Ta3NbCr8 (P-4m2) by r²SCAN -> calculated energy gap 0.0 eV
GaAl3N4 (P-4m2), -3.6% biaxial strain in the (001) plane, other dimensions held by HSE -> calculated energy gap 4.4 eV [measured: GaAl3N4 (alloy, P63mc): band gap 5.2 eV (film, doped, 295 K, photoluminescence)]
lithium niobite (LiNbO2) by r²SCAN -> calculated energy gap 1.8 eV
B1 Ga1 N1 P1 (Pmc21), cell parameters taken from AlBNP by vdW-DF2 -> calculated energy gap 0.4 eV
Br4 Fe1 Li1 (I-4) by r2SCAN+rVV10 (remark: doubtful: it relaxed to a cell whose proportions differ from the given one's by over 8%) -> calculated energy gap 1.6 eV
Ag1 O4 Sc1 Sn1 (I-4) by HSE -> calculated energy gap 3.1 eV
Cu2 S1 Te2 Ti1 (C2/m) by HSE -> calculated energy gap 0.6 eV
S2 Se2 Sn1 Ti1 (P3m1), at p = 4 GPa by TPSSh -> calculated energy gap 0.4 eV